First-principles data

α-NiS [P63/mmc], +2.4% biaxial strain in the (0001) plane; LDA; density of electronic states g(E) within roughly 0.2 eV on either side of the Fermi level 0.658 states/eV per atom; avg. Fermi velocity vF 3.677 10⁵ m/s; strain energy 11.62 meV per atom; average in-plane stress (tensile positive) 6.092 GPa
cubic Bi1 Sn1 [#225]; revTPSS (remark: doubtful: the k-mesh, or the interpolation on it, may be too coarse); density of electronic states g(E) within roughly 0.2 eV on either side of the Fermi level 0.621 states/eV per atom; avg. Fermi velocity vF 12.76 10⁵ m/s
Hf2Ta3C5 [R-3m], +1% uniaxial strain along [1-100]; PW91; density of electronic states g(E) within roughly 0.2 eV on either side of the Fermi level 0.255 states/eV per atom
Ga3N2Sb [I-4m2]; GGA-PBEsol; density of electronic states g(E) within roughly 0.2 eV on either side of the Fermi level 0.372 states/eV per atom
tetragonal Ru2 Ti1 W1 [#123], lattice fixed to that of TiNbRu₂; GGA-PBEsol; density of electronic states g(E) within roughly 0.2 eV on either side of the Fermi level 0.915 states/eV per atom; avg. Fermi velocity vF 3.271 10⁵ m/s
monoclinic Pt1 Te4 V1 [#10]; rev-vdW-DF2; density of electronic states g(E) within roughly 0.2 eV on either side of the Fermi level 0.584 states/eV per atom; DOS spin polarization near EF 46.33 %; maximum spin magnetic moment on a single atom 1.541 μB
hexagonal Ni5 Sc1 [#191]; GGA-PBE; density of electronic states g(E) within roughly 0.2 eV on either side of the Fermi level 1.003 states/eV per atom; DOS spin polarization near EF -29.24 %; maximum spin magnetic moment on a single atom 0.365 μB
Zr3MoSi4 [Pm]; GGA-PBE; density of electronic states g(E) within roughly 0.2 eV on either side of the Fermi level 0.570 states/eV per atom
tetragonal Rh2 Si2 Y1 [#139], at a pressure of 2 GPa; WC; density of electronic states g(E) within roughly 0.2 eV on either side of the Fermi level 0.438 states/eV per atom
orthorhombic ordered Zr₀.₅Ti₀.₅Si₀.₅Ge₀.₅ [#47], +3% strain along [001], no Poisson relaxation; r²SCAN; density of electronic states g(E) within roughly 0.2 eV on either side of the Fermi level 0.429 states/eV per atom; avg. Fermi velocity vF 4.055 10⁵ m/s
rhombohedral Al1 Nb1 Ru4 Ti2 [#166]; GGA-PBE; density of electronic states g(E) within roughly 0.2 eV on either side of the Fermi level 0.183 states/eV per atom
cubic Co1 Si1 [#225]; GGA-PBEsol; density of electronic states g(E) within roughly 0.2 eV on either side of the Fermi level 0.717 states/eV per atom; avg. Fermi velocity vF 4.451 10⁵ m/s; energy difference ΔE with respect to the P213 phase 760.8 meV per atom
tetragonal Al1 Mn1 Mo1 [#107]; optB88-vdW; density of electronic states g(E) within roughly 0.2 eV on either side of the Fermi level 0.489 states/eV per atom; avg. Fermi velocity vF 3.337 10⁵ m/s
monoclinic Al1 Li2 Ni1 O4 [#12]; GGA-PBEsol; density of electronic states g(E) within roughly 0.2 eV on either side of the Fermi level 0.249 states/eV per atom; DOS spin polarization near EF 99.91 %; maximum spin magnetic moment on a single atom 0.735 μB
hexagonal Gd1 Tl1 Zn1 [#194]; PBE+U (remark: doubtful); density of electronic states g(E) within roughly 0.2 eV on either side of the Fermi level 0.458 states/eV per atom; DOS spin polarization near EF -13.32 %
WN [P63mc]; PW91; density of electronic states g(E) within roughly 0.2 eV on either side of the Fermi level 0.697 states/eV per atom
cubic Cu1 Pt1 [#221]; GGA-PBE; density of electronic states g(E) within roughly 0.2 eV on either side of the Fermi level 1.037 states/eV per atom; avg. Fermi velocity vF 3.099 10⁵ m/s; energy difference ΔE with respect to the Cmmm phase -0.77 meV per atom
B2 LuMg [#221]; LDA; density of electronic states g(E) within roughly 0.2 eV on either side of the Fermi level 1.157 states/eV per atom; avg. Fermi velocity vF 3.588 10⁵ m/s
Ta2W3 [Fmmm]; GGA-PBEsol; density of electronic states g(E) within roughly 0.2 eV on either side of the Fermi level 0.565 states/eV per atom
tetragonal Co1 Fe2 Ni2 [#107]; GGA-PBE; density of electronic states g(E) within roughly 0.2 eV on either side of the Fermi level 1.431 states/eV per atom; DOS spin polarization near EF -8.39 %; maximum spin magnetic moment on a single atom 2.362 μB
trigonal Hf1 Pt1 Se6 V1 [#156]; AM05; density of electronic states g(E) within roughly 0.2 eV on either side of the Fermi level 0.583 states/eV per atom; maximum spin magnetic moment on a single atom 0.000 μB
tetragonal C1 N1 Ti1 V1 [#123]; LDA; density of electronic states g(E) within roughly 0.2 eV on either side of the Fermi level 0.512 states/eV per atom; avg. Fermi velocity vF 5.080 10⁵ m/s; G_VRH 224.0 GPa; E_Hill 547.3 GPa; elastic modulus C11 581.7 GPa; elastic modulus C12 233.7 GPa
tetragonal Pb1 Pt6 Sb1 [#123], uniaxial strain ∥ [110]: -1.5%; GGA-PBEsol (remark: doubtful); density of electronic states g(E) within roughly 0.2 eV on either side of the Fermi level 0.589 states/eV per atom
rhombohedral Au4 Sb1 Sn1 [#146], at a pressure of 6 GPa; GGA-PBE; density of electronic states g(E) within roughly 0.2 eV on either side of the Fermi level 0.358 states/eV per atom
hexagonal O1 Pd1 [#186]; GGA-PBE; density of electronic states g(E) within roughly 0.2 eV on either side of the Fermi level 0.642 states/eV per atom; avg. Fermi velocity vF 2.817 10⁵ m/s
tetragonal Co3 Fe5 Pd2 [#123]; LDA; density of electronic states g(E) within roughly 0.2 eV on either side of the Fermi level 0.942 states/eV per atom; DOS spin polarization near EF -62.48 %; maximum spin magnetic moment on a single atom 2.818 μB
orthorhombic ordered W₀.₅Mo₀.₅N [#44], +3.6% (001) biaxial strain; GGA-PBEsol; density of electronic states g(E) within roughly 0.2 eV on either side of the Fermi level 0.591 states/eV per atom; avg. Fermi velocity vF 5.382 10⁵ m/s
Mo1 Se2, two-dimensional structure; WC (remark: doubtful); density of electronic states g(E) within roughly 0.2 eV on either side of the Fermi level 0.469 states/eV per atom
L12 Ni₃Al; revPBE; density of electronic states g(E) within roughly 0.2 eV on either side of the Fermi level 0.933 states/eV per atom; avg. Fermi velocity vF 2.315 10⁵ m/s; DOS spin polarization near EF -31.74 %; maximum spin magnetic moment on a single atom 0.208 μB [experiment: ordered moment 0.075 μB (cubic Cu3Au type (L1_2), for Ni, magnetisation)]
rhombohedral ordered Si₀.₅Ge₀.₅ [#166], lattice fixed to that of SiSn; GGA-PBEsol; density of electronic states g(E) within roughly 0.2 eV on either side of the Fermi level 0.049 states/eV per atom; G_VRH 37.89 GPa; E_Hill 71.88 GPa; elastic modulus C11 81.09 GPa; elastic modulus C12 1.35 GPa; elastic modulus C13 -7.78 GPa
orthorhombic Mo1 N3 Ti2 [#71], at a pressure of 12 GPa; GGA-PBEsol; density of electronic states g(E) within roughly 0.2 eV on either side of the Fermi level 0.435 states/eV per atom
hexagonal Co1 Ni2 Pd1 [#187]; LDA; density of electronic states g(E) within roughly 0.2 eV on either side of the Fermi level 1.232 states/eV per atom; avg. Fermi velocity vF 2.782 10⁵ m/s; DOS spin polarization near EF -70.40 %; maximum spin magnetic moment on a single atom 1.815 μB